First-principles data

As measured, Mg0.25Zn0.75O (alloy, wurtzite, P63mc) has a band gap of 3.8 eV (film, 300 K, optical absorption).
Q: What does HSE06@PBE give for the (010) surface plane of monoclinic Zn3MgO4 in No. 8 (slab thickness = 4.9 Å)?
A: The calculated minimum direct band gap is 3.635 eV.

Q: What does GGA-PBE give for a slab model of the (110) surface of NiRu (thickness ≈ 9 Å, indexed as {100} in the underlying cubic cell, W substituted for the outermost Ru)?
A: The work function is 4.7 eV.

Q: What does MACE-MPA-0+D3(BJ) (machine-learned potential) give for the neutral v_Zn defect in rhombohedral ZnSiO3 (zinc metasilicate) in No. 155 (40-atom host supercell, chemical potentials taken from the elemental phases)?
A: The ΔEf is 3.7 eV.

Task: estimate the HSE06@PBE result for the (110) surface plane of chalcopyrite lithium indium diselenide (slab thickness = 8.4 Å).
Answer: EA 3.9 eV

Measurements on BN (hexagonal (layered), P63/mmc) find a smallest direct gap of 6.42 eV (film, 300 K, photocurrent excitation spectroscopy).
Task: estimate the r2SCAN+rVV10 result for rhombohedral boron nitride.
Answer: calculated minimum direct band gap 5.379 eV

Q: What does GGA-PBEsol give for a neutral Sb vacancy (next to 2 Cd, 6 Na and 1 Sr) in Na2SrCdSb2 in Pmc21 (24-atom cell, from the pure elements)?
A: The ΔEf is 1.9 eV.

Task: estimate the GGA-PBE result for tetragonal WTiO4 in No. 113.
Answer: mean density of states in a window of roughly ±0.4 eV centred on EF 0.507 states/eV per atom

Task: estimate the GGA-PBE result for tetragonal Ag (silver) in No. 139.
Answer: mean density of states in a window of roughly ±0.4 eV centred on EF 0.267 states/eV per atom